First-principles data

Calculations on Nb substituting for Ti in TiPdSi (Pnma) (1 in 8) with LDA yield a calculated occupied-unoccupied gap of 0.000 eV.
With HSE06, we obtain for a neutral vacancy on the strontium sublattice (V_{Sr}) in Ru2SrNaO6 (#26) (calculated in a cell of 40 atoms) (remark: doubtful) a near-Fermi-level density of states (DOS, window half-width ≈ 0.4 eV) of 0.075 states/eV per atom, a spin polarization near the Fermi level of -99.77 % and a net spin magnetic moment per cell of 22 μB.
Calculations on the (110) surface of Pt5Ag4 (I4/mmm) (12.0 Å film) with r2SCAN yield a ⟨dNN⟩ of 2.753 Å, a geometric slab thickness excluding atomic radii of 10.26 Å and a minimum interatomic distance of 2.681 Å.
Calculations on the (101) surface of La2SbO2 (I4/mmm) (7.7 Å film) with vdW-DF-cx (remark: doubtful: the cells may differ in a second way, such as a distortion that only some of them made, so their differences needn't come from the stated change) yield an electron work function of 1.35 eV.
Calculations on Al substituting for Ga in V5Ga2Si (I4/mcm) (12.5% Al) with PBEsol yield a near-Fermi-level density of states (DOS, window half-width ≈ 0.4 eV) of 0.617 states/eV per atom.
Calculations on Co3ZrHf2 (#123) with PET-OMat-S (machine-learned potential) yield an atomic volume of 15.9 A^3/atom.
Calculations on the (110) face of HgAg2GeS2Te2 (#42) (6.0 Å thick) with LDA yield an ionisation energy of 5.65 eV.
Calculations on tin on the indium site (Sn_{In}) (site 1 of 4) in In5Rh (#51) (1 out of 20) with r2SCAN yield a near-Fermi-level density of states (DOS, window half-width ≈ 0.4 eV) of 0.324 states/eV per atom.
With LDA, we obtain for a neutral vacancy on the aluminum sublattice (V_{Al}) in ordered In0.6Al0.4N (#44) (30-atom supercell, elemental reference states) (remark: doubtful: it includes the strain energy of another functional's geometry) an E_f of 9.41 eV.
Calculations on the (010) face of VMgO3 (#63) (15.2 Å thick) with r2SCAN yield a net magnetic moment μ of 0.20 Bohr magnetons per atom.
Calculations on a neutral vacancy on the zinc sublattice (V_{Zn}) in ZnNiCoTi (#216) (32-atom supercell, elemental reference states) with LDA (remark: doubtful: it includes the strain energy of another functional's geometry) yield an E_f of 2.92 eV.
With HSE06, we obtain for Sn2AuZr6 (#157) a near-Fermi-level density of states (DOS, window half-width ≈ 0.4 eV) of 0.681 states/eV per atom.
With optB88-vdW, we obtain for a neutral vacancy on the gallium sublattice (V_{Ga}) (next to 1 N) in Ga2InN2As (#156) (24-atom supercell, elemental reference states) (remark: doubtful: it includes the strain energy of another functional's geometry) an E_f of 0.97 eV.
Calculations on neutral antisite gallium on the aluminum sublattice (Ga_{Al}) in a sheet of AlGaS3 (calculated in a cell of 20 atoms) with mTASK yield an ionisation energy of 7.14 eV.
With HSE06, we obtain for In substituting for Pb (next to 3 S and 3 Te) in Pb7S2Te5 (P-1) (1 in 14) a calculated largest eigenvalue gap in the neighborhood of the Fermi level of 0.462 eV and a calculated occupied-unoccupied gap of 0.000 eV.
Calculations on a (001) slab of molybdenum (approximately 8 Å thick, with Fe on the outermost Mo sites) with HSE06 yield a max. atomic spin moment ms of 3.155 μB.
With PBEsol, we obtain for Ba2SiSe2S3 (#8) a formation energy from the elements of -1.33 eV atom⁻¹.
Calculations on a (11-20) slab of palladium diselenide (approximately 8 Å thick, with Pt on the outermost Pd sites) with HISS yield a near-Fermi-level density of states (DOS, window half-width ≈ 0.2 eV) of 0.505 states/eV per atom.
Calculations on a neutral Ba interstitial in Ba2S (P4/nmm) (24-atom cell) with PBEsol yield a near-Fermi-level density of states (DOS, window half-width ≈ 0.4 eV) of 0.782 states/eV per atom.
With PET-MAD-S 1.6+D3(BJ) (machine-learned potential), we obtain for beta-tellurium(I) iodide an atomic volume of 38.6 A^3/atom. As measured, it has a volume of 37.97 Å³/atom (diffraction).
With r2SCAN, we obtain for Br substituting for Se in Pd3Se2 (R3) (1 in 14) a lattice parameter a of 6.480 Å, a length of lattice vector c of 7.849 Å, a mean distance between the dopant and its 6 nearest neighbours of 2.666 Å and a relative change in volume per atom of 0.722 %.
With rev-vdW-DF2, we obtain for the (101) surface of Rb2PdBr4Cl2 (I4/mmm) (11.8 Å film) a conduction band minimum below the vacuum level of 5.39 eV.
With N12, we obtain for the (11-20) surface of Mg2CdHgSe4 (P3m1) (6.4 Å film) an ionisation energy of 5.53 eV.
With vdW-DF, we obtain for hydrogen on the oxygen site (H_{O}) (next to 2 Cu) in CuBa2O3 (#71) (1 out of 15) a near-Fermi-level density of states (DOS, window half-width ≈ 0.4 eV) of 0.151 states/eV per atom.